Computed values

| crystal | symmetry | experiment | theory | volume [Å³/atom] |
|---|---|---|---|---|
| LaO3Y | P-6m2 | - | DFT-r2SCAN | 20.6 |
| CdO | Pm-3m | CdO (Fm-3m): volume = 12.94 Å³/atom (diffraction) | DFT-r2SCAN | 12.2 |
| AsCe2Cl2I | P4mm | - | PET-OMat-S (machine-learned potential) | 26.8 |
| Bi2La4Sb2YZr3 | C2 | - | DFT-PBEsol | 28.3 |